Compound, Symmetry, System, Functional, Remark, Result, lab value
Ca-Hf-Ir compound Ca2HfIr3, P6_3/mmc, -, DFT (PBEsol), -, single-crystal elastic constant C33 255.3 GPa; single-crystal elastic constant C44 30.84 GPa; Poisson's ratio (Voigt–Reuss–Hill average) 0.340; polycrystalline longitudinal sound velocity 4.187 km s⁻¹; polycrystalline shear wave velocity 2.062 km s⁻¹; Debye temperature from elastic wave velocities 259.3 K, -
zinc-blende AlAs, -, "neutral Al on the As site, Al-rich case, periodic cell with 54 atoms", DFT (PBEsol), doubtful, formation energy E_f 2.78 eV, -
Sr-Co-Ga compound SrCoGa5, P4/mmm, -, vdW-DF3-opt1, -, DOS near EF (about ±0.4 eV) 0.437 states/eV per atom, -
hafnium titanium molybdenum nitride Hf2TiMoN2, Amm2, "N-site S (next to 4 Hf, 1 Mo and 1 Ti), 1 of 8 replaced", r2SCAN+SOC, -, DOS near EF (about ±0.4 eV) 0.545 states/eV per atom, -
yttrium lutetium oxide YLuO3, Cm, "Lu-site Ba (site 2 of 3), 1 of 6 replaced", HSE06 hybrid DFT, -, substitutional energy 5.54 eV, -
Ti-Pd-Al compound TiPdAl, P6_3/mmc, "(10-10) facet, 3.8 Å thick layer", MS-B86bl, doubtful: it includes the strain energy of another functional's geometry, surface energy 1.98 J/m², -
NaMo6Se8, R-3, "neutral Se vacancy (next to 4 Mo), 30-atom cell, from the pure elements", DFT-LDA, doubtful: it includes the strain energy of another functional's geometry, formation energy E_f 3.39 eV, -
GaO, Immm, "(010) surface, 4.0 Å film", PBEsol+D3, -, computed E_gap 2.52 eV, -
rubidium titanium fluoride Rb2TiF5, P4/mmm, "F-site Cl (2-fold site), 1 of 20 replaced", DFT (PBEsol), -, substitutional energy 2.70 eV, -
ordered Cd0.5Zn0.5S0.75Te0.25, Pm, "neutral S vacancy (site 1 of 3), supercell of 32 atoms", HSE06 hybrid DFT, -, computed largest Eg near the Fermi energy 2.212 eV; computed electronic gap between occupied and empty levels 2.212 eV, -
BCsH4(001) surface, F-43m, 7.2 Å thick layer, HSE06 hybrid DFT, -, conduction band minimum below the vacuum level 0.68 eV, -
rubidium barium copper antimonide Rb9BaCu2Sb4, P1, two widely spaced dopants, DFT-LDA, -, largest local magnetic moment (spin contribution) 0.000 μB, -
ordered Mg0.5Hg0.5O, R-3m, "Mg-site Cu, 1 of 13 replaced", MACE-MPA-0 (machine-learned potential), -, substitutional energy 4.92 eV, -
LaYSn2, Pm, -, r2SCAN+SOC, -, "DOS near EF (about ±0.4 eV) 0.624 states/eV per atom; E_mix (ref. LaSn and YSn, both Cmcm) 26.06 meV per atom", -
ordered Si0.5Ge0.125Sn0.375, Cmm2, "neutral Sn vacancy (next to 2 Si and 2 Sn), supercell of 32 atoms", mBEEF, -, DOS near EF (about ±0.4 eV) 0.207 states/eV per atom, -
Ta-Mo compound Ta2Mo, C2/m, "Mo-site Fe, 1 of 12 replaced", r2SCAN meta-GGA, -, DOS near EF (about ±0.4 eV) 0.772 states/eV per atom, -
calcium fluoride CaF2, Pnma, "Ca-site Ga, 1 of 8 replaced", HISS, -, computed largest Eg near the Fermi energy 4.392 eV; computed electronic gap between occupied and empty levels 2.923 eV; net spin magnetization integrated over the cell 1 μB; largest local magnetic moment (spin contribution) 0.289 μB, undoped CaF2 (Fm-3m): band gap 11.8 eV
Br2I2LiMnNa, C2, -, DFT (PBEsol), -, bulk modulus B0 8 GPa, -
indium sulfide In2S3, P2_1/m, -, HSE06 hybrid DFT, -, computed E_gap 2.22 eV, "In2S3 (I41/amd): band gap 2.12 eV (powder, optical characterisation)"
As3B2GaInSb, P1, -, LDA+SOC, -, DOS near EF (about ±0.4 eV) 0.128 states/eV per atom, -
ordered NdAlSi0.5Ge1.5, P3m1, -, DFT (PBEsol), -, net magnetization 0.87 μB/atom, -
ordered KI0.25Cl0.75, Pm-3m, -, DFT-LDA, -, volume 31.6 Å³/atom, -
hafnium ruthenium carbide HfRu3C, Pm-3m, "Hf-site Ta, 1 of 8 replaced", r2SCAN-L, -, DOS near EF (about ±0.4 eV) 0.330 states/eV per atom, -
ordered Pb2BiI0.75Br0.25, R-3m, -, PET-MAD-S 1.6 (machine-learned potential), -, bulk modulus B0 31 GPa, -
Cr-Au compound CrAu8, I4/mmm, "(110) facet, 12.2 Å thick layer", r2SCAN meta-GGA, -, DOS near EF (about ±0.2 eV) 0.318 states/eV per atom; electron spin polarization in an energy window around EF 14.63 %; largest local magnetic moment (spin contribution) 3.945 μB, -
Sr2TiRuO6, Fm-3m, "Ba substituting for Sr, 1 in 8", PBEsol+DMFT, -, largest long-lived d-shell local moment in the paramagnetic state 1.547 μB; largest instantaneous d-shell moment m_inst 1.986 μB, -
Ba-La-Au compound Ba3LaAu4, P4/mmm, "neutral Au on the La site, supercell of 32 atoms", HISS, -, DOS near EF (about ±0.4 eV) 0.640 states/eV per atom, -
yttrium scandium nitride Y3Sc5N8, P2/m, "neutral Sc on the Y site (site 3 of 3), 32-atom simulation cell, with respect to the elemental phases", DFT-LDA, doubtful: it includes the strain energy of another functional's geometry, formation energy E_f -0.20 eV, -
magnesium chromium sulfide MgCr4S8, R-3m, -, r2SCAN meta-GGA, -, DOS near EF (about ±0.4 eV) 0.430 states/eV per atom; electron spin polarization in an energy window around EF 81.85 %; largest local magnetic moment (spin contribution) 2.817 μB, -
TlCr5S8, C2/m, "neutral Cr vacancy (site 2 of 3), 28-atom cell, from the pure elements", DFT-LDA, not the ground state; doubtful: it includes the strain energy of another functional's geometry, formation energy E_f 2.46 eV, -
Sr-Ca-Pd-In compound Sr2CaPd4In3, C222, "Sr-site Y, 1 of 6 replaced", r2SCAN+SOC, -, DOS near EF (about ±0.4 eV) 0.544 states/eV per atom, -
cobalt palladium nickel telluride CoPdNi2Te6, R3, -, HSE06 hybrid DFT, -, DOS near EF (about ±0.4 eV) 0.428 states/eV per atom, -